{"formula": "Fe3Se", "sg": "Cmcm, no. 63", "xc": "DFT (r2SCAN)", "volume per atom [Å³/atom]": 14.1}
{"formula": "FePt2Mn", "sg": "Pmmm, no. 47", "xc": "HISS", "remark": "not the ground state; doubtful: the cell isn't fully relaxed", "volume per atom [Å³/atom]": 15.0}
{"formula": "TeCl", "sg": "P-1, no. 2", "xc": "r2SCAN+D3(BJ)", "volume per atom [Å³/atom]": 29.5}
{"formula": "Ni5TlP", "sg": "P4/mmm, no. 123", "xc": "DFT (r2SCAN)", "volume per atom [Å³/atom]": 12.4}
{"formula": "Ga8Te3Se", "sg": "Amm2, no. 38", "xc": "DFT (r2SCAN)", "volume per atom [Å³/atom]": 23.8}
{"formula": "AgCuIn2", "sg": "P-6m2, no. 187", "xc": "hybrid DFT (HSE06)", "volume per atom [Å³/atom]": 19.7}
{"formula": "D019 Fe3Ga", "sg": "P63/mmc, no. 194", "case": "+1.5% isotropic strain within the (0001) plane", "measured": "unstrained Fe3Ga (Pm-3m): volume 12.67 Å³/atom (diffraction)", "xc": "GAM", "volume per atom [Å³/atom]": 13.0}
{"formula": "Fe7Ni", "sg": "Pmmm, no. 47", "case": "+2% isotropic strain within the (100) plane", "xc": "EAM (force field)", "volume per atom [Å³/atom]": 11.6}
{"formula": "C8H10ClN3O", "sg": "P-1", "case": "at 1 GPa", "measured": "C8H10ClN3O (P-1) at ambient pressure: volume 10.06 Å³/atom (150 K, diffraction)", "xc": "r2SCAN+D3(BJ)", "volume per atom [Å³/atom]": 9.3}
{"formula": "Al3Mo2Cu", "sg": "P4/mmm", "xc": "DFT (LDA)", "volume per atom [Å³/atom]": 14.3}
{"formula": "Ru6CoAg", "sg": "Pm-3", "xc": "MACE-MPA-0 (machine-learned potential)", "volume per atom [Å³/atom]": 14.3}
{"formula": "NbGeC2", "sg": "P3m1, no. 156", "case": "+2% isotropic strain within the (0001) plane", "xc": "DFT-PBEsol", "volume per atom [Å³/atom]": 13.3}
{"formula": "Ti5ZnPb2", "sg": "I4/mmm", "xc": "DFT (r2SCAN)", "volume per atom [Å³/atom]": 18.6}
{"formula": "BaRhWO6", "sg": "P312, no. 149", "xc": "DFT-PBEsol", "volume per atom [Å³/atom]": 14.9}
{"formula": "VNbCN", "sg": "C2/m", "xc": "DFT-PBEsol", "volume per atom [Å³/atom]": 9.8}
{"formula": "Cu8Co", "sg": "I4/mmm, no. 139", "xc": "DFT-PBEsol", "volume per atom [Å³/atom]": 11.3}
{"formula": "MgCuO2", "sg": "Cmme, no. 67", "xc": "DFT (r2SCAN)", "volume per atom [Å³/atom]": 9.3}
{"formula": "SrCd6Zn4", "sg": "P-6m2", "xc": "r2SCAN+rVV10+SOC", "volume per atom [Å³/atom]": 20.5}
{"formula": "K4NiPtSe4", "sg": "Cm, no. 8", "xc": "SevenNet-l3i5 (machine-learned potential)", "volume per atom [Å³/atom]": 28.1}
{"formula": "Ag2CuAl5", "sg": "Cmmm", "case": "-1.5% biaxial strain in the (010) plane", "xc": "DFT-PBEsol", "volume per atom [Å³/atom]": 15.3}
{"formula": "Au8Ag3", "sg": "C2/m", "case": "-1.5% biaxial strain in the (001) plane", "xc": "PET-MAD-S 1.6 (machine-learned potential)", "volume per atom [Å³/atom]": 17.6}
{"formula": "Ag2InAsS4", "sg": "I-4, no. 82", "xc": "DFT (r2SCAN)", "volume per atom [Å³/atom]": 24.5}
{"formula": "RuPtP", "sg": "F-43m", "xc": "DFT (LDA)", "volume per atom [Å³/atom]": 14.0}
{"formula": "LuScSi", "sg": "I4/mmm, no. 139", "case": "-3% isotropic strain within the (001) plane", "xc": "DFT (r2SCAN)", "volume per atom [Å³/atom]": 20.7}